Computed values

DFT (PBEsol) predicts that V_Sb[0] (next to 5 S and 1 Te) in a sheet of ordered Sb2S1.5Te1.5 (supercell size: 20 atoms) has a computed maximum gap around the Fermi energy of 0.806 eV and a computed gap between the highest occupied and lowest unoccupied levels of 0.000 eV.

DFT-LDA predicts that a neutral Sn vacancy (site 1 of 3) in SnC (space group P63mc) (36-atom cell) (remark: doubtful: the moment doesn't fit the electron count, so bands are partly filled on this k-mesh) has a computed maximum gap around the Fermi energy of 0.544 eV and a computed gap between the highest occupied and lowest unoccupied levels of 0.000 eV.

DFT (PBEsol) gives As_P[0] (site 3 of 4) in ordered GaP0.8As0.2 (space group Cm, No. 8) (supercell size: 30 atoms) a computed maximum gap around the Fermi energy of 1.380 eV and a computed gap between the highest occupied and lowest unoccupied levels of 1.380 eV. As measured, undoped GaP0.8As0.2 (alloy, F-43m) has a band gap of 2.2 eV (300 K).

rev-vdW-DF2 predicts that C_Si[0] in C3Si2Sn (space group Imm2, No. 44) (supercell size: 30 atoms) has a computed maximum gap around the Fermi energy of 1.050 eV and a computed gap between the highest occupied and lowest unoccupied levels of 1.050 eV.

r2SCAN+D3(BJ) gives Zr_Ti[0] in S6Ti2Zr (space group P-3m1, No. 164) (supercell size: 36 atoms) a computed maximum gap around the Fermi energy of 0.411 eV and a computed gap between the highest occupied and lowest unoccupied levels of 0.411 eV.

rev-vdW-DF2 gives a neutral W-on-Te antisite in W2S3Te (space group P3m1) (24-atom cell) a computed maximum gap around the Fermi energy of 0.442 eV and a computed gap between the highest occupied and lowest unoccupied levels of 0.000 eV.

AM05+U gives Ga substituting for Al (site 2 of 2) in Zn3Al2SnO8 (space group Cm) (1 in 4) a computed maximum gap around the Fermi energy of 2.315 eV and a computed gap between the highest occupied and lowest unoccupied levels of 2.315 eV.

DFT (PBEsol) predicts that N_S (next to 1 S) in FeMg3S8 (space group R-3, No. 148) (6.25% N-doped) (remark: doubtful: the cell isn't fully relaxed) has a computed maximum gap around the Fermi energy of 0.355 eV.

HSE06@PBE gives ordered Ga2Sn0.5Si0.5O5 (space group Amm2, No. 38) a computed maximum gap around the Fermi energy of 4.014 eV and a computed gap between the highest occupied and lowest unoccupied levels of 4.014 eV.

PBE0@PBE predicts that Se_Te in ordered Cd0.75Hg0.25Te (space group P-43m, No. 215) (1 in every 16 substituted) has a computed maximum gap around the Fermi energy of 1.815 eV and a computed gap between the highest occupied and lowest unoccupied levels of 1.815 eV. In the lab, Cd0.75Hg0.25Te (alloy, F-43m) shows an optical gap of 1.15 eV (film, electrodeposited as x = 0.72, annealed at 300 C with Hg loss, optical absorption).

HSE06 hybrid DFT predicts that Bi_Te[0] (site 5 of 6) in a sheet of BiSb2ScTe6 (supercell size: 20 atoms) has a computed maximum gap around the Fermi energy of 1.119 eV and a computed gap between the highest occupied and lowest unoccupied levels of 0.000 eV.

HSEsol predicts that BMgO3Rb (space group P63/mmc, No. 194) has a computed maximum gap around the Fermi energy of 5.909 eV and a computed gap between the highest occupied and lowest unoccupied levels of 5.909 eV.

PBE0 gives Si_Ge[0] (site 1 of 2) in ordered Sn0.25Ge0.5Si0.25O2 (space group P2, No. 3) (supercell size: 24 atoms) a computed maximum gap around the Fermi energy of 4.877 eV and a computed gap between the highest occupied and lowest unoccupied levels of 4.877 eV.

DFT-LDA predicts that V_Th[0] in I2Te2Th (space group C2/m, No. 12) (supercell size: 30 atoms) has a computed maximum gap around the Fermi energy of 0.755 eV and a computed gap between the highest occupied and lowest unoccupied levels of 0.163 eV.

HSEsol gives In_Si (site 2 of 2) in ordered Sn0.5GeSi1.5N4 (space group C2, No. 5) (1 in every 6 substituted) a computed maximum gap around the Fermi energy of 1.958 eV, a computed gap between the highest occupied and lowest unoccupied levels of 1.091 eV, a total spin magnetic moment of the cell of 1 Bohr magnetons and a maximum local spin moment of 0.425 Bohr magnetons.

PBE+D3(BJ) predicts that a neutral S-on-Se antisite (site 2 of 2) in In2SeS (space group P3m1) (32-atom cell) has a computed maximum gap around the Fermi energy of 0.483 eV and a computed gap between the highest occupied and lowest unoccupied levels of 0.483 eV.